Simulation summary

crystal & symmetry & lab value & theory & remark & result \\
\hline
Tm6CoTe2 & P-62m & - & r2SCAN & 4f moments left out; the magnetic order is undecided & maximum local magnetic moment 0.94 μB; saturation magnetization 0.08 T; absolute spin polarisation at the Fermi level 15 %; E(lowest non-FM order) − E(FM) -2 meV per magnetic atom \\
MgMnTiO4 & P4322 & - & r2SCAN+U & - & maximum local magnetic moment 4.17 μB; saturation magnetization 0.00 T; E(lowest non-FM order) − E(FM) -31 meV per magnetic atom \\
Ni (nickel) & Fm-3m & ordered moment = 0.62 μB (for Ni, neutron scattering), saturation magnetisation = 0.6083 T (fcc, 288 K) & r2SCAN & - & maximum local magnetic moment 0.82 μB; saturation magnetization 0.83 T; absolute spin polarisation at the Fermi level 76 %; E(lowest non-FM order) − E(FM) 92 meV per magnetic atom \\
L10 MnIr & - & - & r2SCAN & - & maximum local magnetic moment 3.42 μB; saturation magnetization 0.00 T; absolute spin polarisation at the Fermi level 0.00 %; E(lowest non-FM order) − E(FM) -185 meV per magnetic atom \\
ruthenium niobium oxide RuNbO$_4$ & Cmmm & - & r2SCAN & the magnetic order is undecided & maximum local magnetic moment 0.74 μB; saturation magnetization 0.20 T; absolute spin polarisation at the Fermi level 72 %; E(lowest non-FM order) − E(FM) 3 meV per magnetic atom \\
chromium titanium telluride Cr$_2$TiTe$_4$ & C2/m & - & r2SCAN & - & maximum local magnetic moment 3.40 μB; saturation magnetization 0.52 T; absolute spin polarisation at the Fermi level 100 %; E(lowest non-FM order) − E(FM) 30 meV per magnetic atom \\
thulium iron germanide Tm$_3$Fe$_2$Ge$_3$ & Cmcm & - & r2SCAN & 4f moments left out & maximum local magnetic moment 2.62 μB; saturation magnetization 0.03 T; absolute spin polarisation at the Fermi level 10 %; E(lowest non-FM order) − E(FM) -60 meV per magnetic atom \\
L12 Mn$_3$Ir & Pm-3m & ordered moment = 2.6 μB (L12 (AuCu3 type), for Mn) & r2SCAN & - & maximum local magnetic moment 3.74 μB; saturation magnetization 0.78 T; absolute spin polarisation at the Fermi level 37 %; E(lowest non-FM order) − E(FM) -399 meV per magnetic atom \\